First-principles data

crystal	symmetry	case	functional	remark	result	experiment
In₂PAs	F4̄3m	-	GGA-PBEsol	-	lattice constant a 11.94 Å; mass density 5.232 g/cm^3; ⟨dNN⟩ 2.570 Å; shortest As–neighbor distance in the first coordination shell 2.596 Å; first-shell As bond distance (max.) 2.616 Å	-
PbSi₃C₄	Cm	on the lattice of SnSi3C4	GGA-PBE	-	effective mass of electrons 0.50 m0	-
R8 germanium	R3̄	-	GGA-PBE	-	average DOS within approximately ±0.2 eV of the Fermi level 0.141 states/eV per atom; GH 39.39 GPa; VRH Young's modulus 95.56 GPa; energy relative to the P43212 phase -0.52 meV per atom; Poisson's ratio (Voigt–Reuss–Hill average) 0.213; Vickers hardness HV from an empirical formula 5.948 GPa	Ge (Fd-3m): shear modulus = 56.4 GPa (isotropic-solid value), Young's modulus = 141 GPa (orientation average), Poisson's ratio = 0.28, Knoop hardness = 7.65 GPa
Ge₄Si₃	R3m	-3.6% biaxial strain in the (0001) plane	PET-MAD-S 1.6 (machine-learned potential)	-	strain energy per atom 32.96 meV per atom; mean biaxial stress (tension positive) -7.233 GPa	-
Zn₂SSe	P3m1	-1.2% biaxial strain in the (0001) plane	GGA-PBEsol	-	strain energy per atom 2.942 meV per atom; mean biaxial stress (tension positive) -1.764 GPa	-
MnCoPt₃Ni₃	P4̄m2	-	GGA-PBEsol	doubtful: it includes the strain energy of another functional's geometry	heat of formation -0.12 eV atom⁻¹	-
Al₄Se₃S	P3m1	-	SevenNet-0+D3(BJ) (machine-learned potential)	-	lowest zone-centre optic mode frequency (negative when imaginary) 18.45 1/cm	-
PtZnSi₂	P3̄m1	-	GGA-PBE	-	heat of formation -0.20 eV atom⁻¹	-
LuMn₄P₁₂	Im3̄	-	GGA-PBE	-	lattice constant a 7.904 Å	-
Pb₃Ti₂SnO₉	Pm	+2% biaxial strain in the (001) plane	GGA-PBEsol	-	calculated electronic band gap 2.16 eV	-
HZO	Cmmm	-	rev-vdW-DF2	-	calculated lowest direct band-gap energy E_dir 3.574 eV	-
PbCl2-type thorium disulfide	-	-	r²SCAN	without LO-TO splitting	top zone-centre optical mode 334 1/cm	-